[HSE06@PBE] orthorhombic AgLiTa2O6 (space group Cmmm, no. 65), at a pressure of 6 GPa: calculated smallest direct gap = 3.334 eV
[PBEsol] In2Ga3AlAs6 (space group P1) (remark: doubtful: it relaxed to a cell whose proportions differ from the given one's by over 8%): calculated band gap = 0.2 eV
[vdW-DF2] tetragonal Ni6PbSb (space group P4/mmm, no. 123): density of states within about 0.2 eV of the Fermi level = 0.569 states/eV per atom
[PBE] NaLaZr2O6 (space group Pmma), +3.6% biaxial strain in the (010) plane: volume = 14 Å³/atom
[PET-OMat-S (machine-learned potential)] La3In (space group P63/mmc), -2.4% biaxial strain in the (10-10) plane: energy relative to the unstrained cell = 6.235 meV/atom, mean in-plane stress, positive in tension = -1.393 GPa
[GFN1-xTB (tight binding)] orthorhombic ordered InP0.8Sb0.2 (space group Imm2, no. 44) (remark: without LO-TO splitting): top optical phonon = 344 cm-1
[PET-OMat-S+D3(BJ) (machine-learned potential)] Mo2SSe3 (space group P-3m1), -1.6% biaxial strain in the (0001) plane: volume = 19 Å³/atom
[PBE] tetragonal NbSi4C5 (space group I-4m2, no. 119): density = 3.910 g/cm³, mean distance to the nearest neighbour = 1.924 Å, lattice constant a = 3.138 Å, lattice constant c = 22.89 Å, mean distance from the Nb site to its 4 nearest neighbours = 2.086 Å
[PBE] InAlPAs (space group Pmn21) (remark: without LO-TO splitting): top optical phonon = 394 cm-1
[SevenNet-l3i5 (machine-learned potential)] orthorhombic TeSnO4 (space group Cmmm, no. 65): bulk modulus = 156 GPa
[PBE+D3(BJ)] 1T-PtSe2 (space group P-3m1): volume = 20 Å³/atom; vs measured: volume 20.18 Å³/atom (diffraction)
[revPBE] tetragonal ordered Cd0.5Hg0.5Se (space group P-4m2, no. 115), -0.5% (001) biaxial strain: volume = 31 Å³/atom
[PET-OMat-S (machine-learned potential)] tetragonal SrPd2As2 (space group P4/mmm, no. 123): lowest optical phonon at the zone centre (negative if imaginary) = 93.13 cm⁻¹
[PBE+U] orthorhombic NiFeGaO4 (space group Imma, no. 74): lattice constant a = 5.933 Å, lattice constant b = 5.974 Å, lattice constant c = 8.410 Å
[PBE] Be2Zn2S3Se (space group P3m1): lowest optical phonon at the zone centre (negative if imaginary) = 51.23 cm⁻¹, mean electronic relative permittivity = 5.875, long-wavelength refractive index (mean over directions) = 2.424, birefringence (extraordinary less ordinary index) = 0.032
[PET-OMAD-S (machine-learned potential)] monoclinic ordered W0.5Mo0.5O3 (space group P2_1, no. 4): volume = 14 Å³/atom